Computed values

| formula | space group | case | method | remark | result | measured |
|---|---|---|---|---|---|---|
| GaFe₅ | C2/m | - | PBEsol+SOC | - | mean density of states in a window of roughly ±0.2 eV centred on EF 0.603 states/eV per atom; maximum atom-resolved spin moment 2.326 μB; magnitude of the largest atomic orbital magnetic moment 0.061 μB | - |
| ordered Cd₀.₇₅Zn₀.₂₅S₀.₂₅Te₀.₇₅ | P3m1 | - | hybrid DFT (HSE06) | - | CBM effective mass 0.13 m_e | - |
| ordered Sr₀.₅Ca₀.₅GeSe₂ | P2/m | ε_biax = +1.2% in the (001) plane | DD-r²SCANH | - | calculated lowest direct band-gap energy E_dir 2.065 eV | - |
| ordered Ga₀.₈Al₀.₂P₀.₂Sb₀.₈ | R3m | - | DFT (r2SCAN) | without LO-TO splitting | highest Γ-point phonon frequency 348 cm-1 | - |
| MoV₄ | R-3m | pressurized to 12 GPa | PET-OMAD-S (machine-learned potential) | - | minimum optical phonon frequency ω_min at the Γ point (imaginary modes negative) 185.6 cm-1 | - |
| zinc-blende CdS | F-43m | uniaxial strain ε = -0.5% along [001] | PET-OMat-S (machine-learned potential) | - | volume 26 Å³ per atom | unstrained CdS (F-43m): volume 24.81 Å³/atom (diffraction) |
| Nb₂C | P-3m1 | uniaxial strain ε = -2.4% along [0001] | rSCAN | - | calculated band gap Eg 0.0 eV | unstrained NbC0.5 (alloy, orthorhombic): band gap 0 eV (a metal, no gap) |
| PtRh | I4₁/amd | - | WC | - | mean density of states in a window of roughly ±0.2 eV centred on EF 1.742 states/eV per atom; mean carrier speed at the Fermi energy 3.648 10⁵ m/s | - |
| BiCdS₂I | C2/m | - | DFT-PBEsol | without LO-TO splitting | highest Γ-point phonon frequency 289 cm-1 | - |
| RuMn₂Ti₃ | P4/mmm | - | DFT (r2SCAN) | doubtful | mean density of states in a window of roughly ±0.4 eV centred on EF 0.682 states/eV per atom; near-EF spin polarization -55.89 %; maximum zone-centre vibrational frequency of the computational cell 319.3 cm-1; maximum atom-resolved spin moment 2.056 μB | - |
| Sc₂SrO₄ | P2₁/m | - | DFT-PBEsol | - | G_Hill 58.91 GPa; Young's modulus E in the Hill approximation 152.8 GPa; Voigt-Reuss-Hill Poisson ratio ν_VRH 0.297; polycrystalline P-wave velocity 6.953 km s⁻¹; polycrystalline shear wave velocity 3.737 km s⁻¹ | - |
| MgCdPb2Sb4 | I-4 | - | SevenNet-l3i5 (machine-learned potential) | - | incompressibility 30 GPa | - |
| Ni₂IrMgC | P4/mmm | - | DFT (r2SCAN) | - | ρ0λ along c 10.11 10⁻¹⁶ Ω m² | - |
| ordered CdS₀.₄Se₀.₆ | I-4m2 | - | DFT (LDA) | - | volume 26 Å³ per atom | - |
| SnGeSi4 | P3m1 | +1.6% uniaxial strain along [0001], other dimensions held | DFT-PBEsol | - | minimum optical phonon frequency ω_min at the Γ point (imaginary modes negative) 39.34 cm-1 | - |
| ordered In₀.₅Al₀.₅P₀.₅Sb₀.₅ | P222₁ | - | DFT (LDA) | - | volume 26 Å³ per atom | - |
| FeOsP₄ | P2/m | - | PBEsol+U | - | volume 13 Å³ per atom | - |
| C₆Br₄O₆Ru₂ | C2/m | - | rVV10 | - | volume 19 Å³ per atom | - |
| ordered WGe₀.₅Si₁.₅ | P4mm | - | LDA (VWN) | - | calculated band gap Eg 0.0 eV | - |
| FeB-type TiSi | - | - | DFT (r2SCAN) | without LO-TO splitting | highest Γ-point phonon frequency 464 cm-1 | - |
| NbMoPd | P4/nmm | +1% biaxial strain in the (001) plane | CHGNet 0.3.0 (machine-learned potential) | without LO-TO splitting | highest Γ-point phonon frequency 152 cm-1 | - |
| CuBrCl | P21/m | on the lattice of AgBrCl | HSE03 | - | maximum atom-resolved spin moment 0.584 μB | - |
| OsB | P-6m2 | - | DFT (r2SCAN) | - | resistivity ρ at 300 K 8 μΩ cm | - |
| ordered MgS₀.₆Se₀.₄ | Cm | - | DFT (r2SCAN) | - | CBM effective mass 0.25 m_e | - |
| chalcopyrite InCuS₂ | I-42d | ε_biax = +1% in the (001) plane | hybrid DFT (HSE06) | - | calculated lowest direct band-gap energy E_dir 1.247 eV; strain energy Es 0.939 meV per atom; ⟨σ∥⟩ (tension positive) 0.693 GPa | unstrained InCuS2 (chalcopyrite, I-42d): band gap 1.5 eV |
| Ga₂AuPdCa | I-4m2 | - | hybrid DFT (HSE06) | - | mean density of states in a window of roughly ±0.2 eV centred on EF 0.350 states/eV per atom | - |
| Al3GaN2P2 | Cmm2 | - | DFT-PBEsol | - | volume 15 Å³ per atom | - |
| Pd₃K₂Se₄ | Fmmm | - | SevenNet-l3i5 (machine-learned potential) | without LO-TO splitting | highest Γ-point phonon frequency 214 cm-1 | - |
| Zn₃BeS₄ | R3m | uniaxial strain ε = +1.6% along [1-100] | DFT-PBEsol | - | static dielectric constant ε0 9 | - |
| Ni₃Ge | P6₃/mmc | - | r²SCAN+rVV10 | - | mean density of states in a window of roughly ±0.2 eV centred on EF 0.658 states/eV per atom | - |
| BiZnK₂Cs₂P | R3m | - | DFT-PBEsol | - | incompressibility 12 GPa | - |
| GeSi3 | P2/m | -1% biaxial strain in the (010) plane | DFT-PBEsol | without LO-TO splitting | highest Γ-point phonon frequency 503 cm-1 | Si0.75Ge0.25 (diamond-type random alloy, Fd-3m): highest zone-centre phonon 502 cm⁻¹ (film, 300 K, Raman scattering) |